{"compound": "Ba2IrH5", "space_group": "I4mm", "method": "HSE06", "E_form [eV atom⁻¹]": -0.66}
{"compound": "Bi₂TeS", "space_group": "R3m", "method": "r²SCAN", "E_form [eV atom⁻¹]": -0.04}
{"compound": "barium zirconium oxide (BaZrO₃)", "space_group": "R3̄", "method": "MACE-MPA-0 (machine-learned potential)", "E_form [eV atom⁻¹]": -3.29, "measured": "BaZrO3 (Pm-3m): formation enthalpy -1779.5 kJ/mol (298 K)"}
{"compound": "Gd2S3-type Sc₂O₃", "method": "vdW-DF2", "E_form [eV atom⁻¹]": -3.76, "measured": "Sc2O3 (C-type, Ia-3): formation enthalpy -1906 kJ/mol, or -3.951 eV/atom"}
{"compound": "vacancy-ordered double perovskite Cs2PbCl6", "space_group": "Fm-3m", "method": "PBEsol", "E_form [eV atom⁻¹]": -1.43}
{"compound": "K₂CdGeS₄", "space_group": "I4̄", "method": "PBEsol", "E_form [eV atom⁻¹]": -0.87}
{"compound": "ZrMoGe₂Si₂", "space_group": "C2/m", "method": "PET-OMAD-S (machine-learned potential)", "E_form [eV atom⁻¹]": -0.40}
{"compound": "cubic TiS2", "space_group": "Fd-3m", "method": "rSCAN", "remark": "doubtful: it includes the strain energy of another functional's geometry", "E_form [eV atom⁻¹]": -1.50, "measured": "TiS2 (P-3m1): formation enthalpy -407 kJ/mol (powder, thermochemical tables of Kubaschewski et al.)"}
{"compound": "ZnCuSn2P3Sb", "space_group": "P1", "method": "PBEsol", "E_form [eV atom⁻¹]": -0.05}
{"compound": "TiRhCu₂Al₈ intermetallic", "space_group": "P422", "method": "HSE06", "remark": "doubtful: it includes the strain energy of another functional's geometry", "E_form [eV atom⁻¹]": -0.26}
{"compound": "CaYPdAg intermetallic", "space_group": "F4̄3m", "method": "rev-vdW-DF2", "E_form [eV atom⁻¹]": -0.53}
{"compound": "YScCSe", "space_group": "P-6m2", "method": "PBEsol", "E_form [eV atom⁻¹]": -1.20}